DFT results

formula  space group  system  method  remark  result  observed
C<sub>20</sub>H<sub>20</sub>S<sub>2</sub>  P-1, #2  P = 1 GPa  HSE06+D3  -  volume per atom 8.9 A^3/atom  C20H20S2 (P-1) at ambient pressure: volume 10.03 Å³/atom (300 K, diffraction)
eta-Cu<sub>2</sub>In  -  -  AM05  -  volume per atom 14.7 A^3/atom  -
CsLiZnTe<sub>2</sub>  I-4m2, #119  -  PBEsol  -  static dielectric constant κ 11.0  -
Co<sub>2</sub>Pd<sub>2</sub>Si  Cmmm, #65  -  MVS  -  density of states within about 0.2 eV of the Fermi energy 1.256 states/eV per atom; spin polarization near the Fermi level -73.99 %; max. atomic spin moment m<sub>s</sub> 1.835 μB  -
KGdSSe  R3m  on the lattice of KLaSSe  PBEsol+U+SOC  -  total magnetic moment per atom 1.74 μ_B/atom  -
CuCo5  Cmmm  -  PBEsol  -  volume per atom 10.5 A^3/atom  -
Ba<sub>2</sub>HgSe<sub>2</sub>F<sub>2</sub>  P-4m2, #115  -  LDA  -  calculated min. direct gap 1.066 eV  -
AgZnNbO<sub>4</sub>  I-4, #82  (001)-plane biaxial strain: -1.5%  PBEsol  -  strain energy 0.854 meV atom⁻¹; average in-plane stress (tensile positive) -0.497 GPa  -
P<sub>4</sub>N<sub>6</sub>O  Pnnm, #58  -  B1WC  -  calculated min. direct gap 6.216 eV  -
Ca<sub>3</sub>N<sub>2</sub>  P6<sub>3</sub>/mmc, #194  -  PBEsol  -  energy at which optical absorption first reaches 10 per micrometre 2.257 eV; power reflection coefficient at 589 nm 24.67 %; index of refraction at 589 nm 2.910; k (589 nm) 0.405; index of refraction at 193 nm 2.133; k (193 nm) 1.012  -
IrCo<sub>3</sub>Ni<sub>4</sub>Ge<sub>4</sub>  P3m1, #156  -  PBEsol  -  volume per atom 11.8 A^3/atom  -
Au7Pd2In2  C2/m  -  r²SCAN  -  volume per atom 18.8 A^3/atom  -
Nb<sub>5</sub>Pb  Cmmm, #65  (010)-plane biaxial strain: +1%  PBEsol  -  volume per atom 18.6 A^3/atom  -
ZrWTi<sub>3</sub>C<sub>5</sub>  R3m, #160  -  r²SCAN  -  ΔH<sub>f</sub> -0.82 eV atom⁻¹  -
TaPd  P4/nmm, #129  -  PBEsol  -  density of states within about 0.2 eV of the Fermi energy 0.550 states/eV per atom; Fermi-surface average of v<sub>F</sub> 4.489 10⁵ m/s; VRH shear modulus G 69.61 GPa; Young's modulus E in the Hill approximation 189.5 GPa; C<sub>11</sub> 272.6 GPa; C<sub>12</sub> 240.6 GPa  -
Ba<sub>2</sub>NiWO<sub>6</sub>  Fm-3m, #225  -  r²SCAN  -  max. atomic spin moment m<sub>s</sub> 1.681 μB  ordered moment 2.3 μB (perovskite, for Ni, neutron diffraction)
Nb<sub>2</sub>Ni  I4/mcm, #140  -  PBEsol  -  density of states within about 0.2 eV of the Fermi energy 1.182 states/eV per atom  -
AsSb  P6<sub>3</sub>mc, #186  -  MACE-MPA-0 (machine-learned potential)  doubtful: it includes the strain energy of another functional's geometry  ΔH<sub>f</sub> 0.16 eV atom⁻¹  -
C<sub>3</sub>H<sub>20</sub>N<sub>4</sub>Te<sub>10</sub>  Fmm2, #42  -  r²SCAN+D3(BJ)  -  calculated E<sub>g</sub> 0.70 eV  -
Cu3AgAl3  P1  P1 order with 42% unlike pairs  PBEsol  -  density of states within about 0.4 eV of the Fermi energy 0.287 states/eV per atom; energy relative to the P1 ordering with 50% unlike pairs 1.742 meV atom⁻¹  -
PuZn<sub>2</sub>  Fd-3m, #227  -  LDA  -  volume per atom 17.0 A^3/atom  volume 19.47 Å³/atom (diffraction)
VTiAs2  Pmc21  -  MACE-MPA-0 (machine-learned potential)  -  ΔH<sub>f</sub> -0.67 eV atom⁻¹  -
GdCoC<sub>2</sub>  Cc, #9  -  r²SCAN  -  total magnetic moment per atom 1.76 μ_B/atom  -
VHg  P21/m  on the lattice of VAu  PBEsol  -  spin polarization near the Fermi level -2.75 %; max. atomic spin moment m<sub>s</sub> 0.077 μB  -